Simulation summary

Task: estimate the HSE06 result for BaSr2Ti3O9 [P4/mmm].
Answer: calculated lowest direct bandgap 3.444 eV

Q: What does LDA give for C6H16Al2Cl4N2 [P-1]?
A: The calculated E$_g$ is 5.22 eV.

Task: estimate the r2SCAN result for Nb4O5 [P42/nmc] (+1.2% biaxial strain in the (100) plane).
Answer: average DOS within approximately ±0.4 eV of the Fermi level 0.319 states/eV per atom, strain energy E$_s$ 4.009 meV/atom and mean in-plane stress σ$_∥$ (positive = tensile) 4.663 GPa

Q: What does HSE06 give for Ca3SiO [Pnma]?
A: The calculated lowest direct bandgap is 0.656 eV.
When it is measured, the band gap is 0.87 eV (powder, diffuse reflectance).

Q: What does PBE0 give for Bi$_2$Te$_3$ (bismuth telluride) [P-3m1, #164] (+2% (0001) biaxial strain)?
A: The calculated E$_g$ is 1.51 eV.
In the lab, unstrained Bi2Te3 (R-3m) shows a band gap of 0.15 eV (300 K).

Task: estimate the r2SCAN result for Pt$_3$Te$_2$ (platinum telluride) [R32, #155] (-1.5% (11-20) biaxial strain).
Answer: average DOS within approximately ±0.2 eV of the Fermi level 0.294 states/eV per atom, strain energy E$_s$ 5.111 meV/atom and mean in-plane stress σ$_∥$ (positive = tensile) -2.597 GPa

Q: What does r2SCAN give for intermetallic TiCo$_2$Sn [P4/mmm, #123] (-0.5% (001) biaxial strain)?
A: The a-axis length is 3.082 Å, the c lattice constant is 5.965 Å, the D$_{calc}$ is 8.336 g/cc, the mean NN distance is 2.609 Å, the shortest Ti nearest-neighbour distance is 2.576 Å and the longest Ti bond length in the first coordination shell is 2.576 Å.
When unstrained TiCo2Sn (AlCu2Mn type, Fm-3m) is measured, the density is 8.49 g/cm³ (X-ray density).

Q: What does r2SCAN give for PtPd3P [C2/m] (-1% biaxial strain in the (001) plane)?
A: The average DOS within approximately ±0.2 eV of the Fermi level is 0.400 states/eV per atom, the strain energy E$_s$ is 3.238 meV/atom and the mean in-plane stress σ$_∥$ (positive = tensile) is -3.616 GPa.

Task: estimate the PET-MAD-S 1.6+D3(BJ) (machine-learned potential) result for AgAuI$_4$ (silver gold iodide) [C2/m, #12].
Answer: wavenumber of the lowest-lying optical phonon at the Brillouin zone centre (negative if imaginary) 34.35 1/cm

Task: estimate the HSE06 result for Li$_3$MoO$_3$H$_3$ [R3, #146] (remark: doubtful).
Answer: m$_e$* 3.28 m_e

Q: What does LDA give for LiCd$_2$GaSe$_4$ (lithium cadmium gallium selenide) [I-4, #82]?
A: The calculated lowest direct bandgap is 1.334 eV.

Task: estimate the PBEsol result for intermetallic CrVAl [I4mm, #107].
Answer: D$_{calc}$ 5.495 g/cc, mean NN distance 2.484 Å, a-axis length 3.023 Å, c lattice constant 8.594 Å and ⟨d⟩ from the Cr site to its 12 NNs 2.667 Å